First-principles data

Formula  Space group  Case  Functional  Result  experiment
ordered NiIn0.25Ga0.25Al0.5  Pmmm, #47  -  DFT (PBEsol)  density of states within about 0.2 eV of the Fermi level 0.431 states/eV per atom  -
N3 Nb2 Ta1  Amm2, #38  uniaxial [100] strain of +1.5%  DFT (PBEsol)  volume 10.8 Å³/atom  -
pyrochlore AgTaO3  Fd-3m  -  PET-MAD-S 1.6+D3(BJ) (machine-learned potential)  volume 14.0 Å³/atom  AgTaO3 (R3c): volume 12.10 Å³/atom (diffraction)
HfZrTi2Ge4Si4  C222  +0.75% uniaxial strain along [010]  optB88-vdW  density of states within about 0.4 eV of the Fermi level 0.372 states/eV per atom  -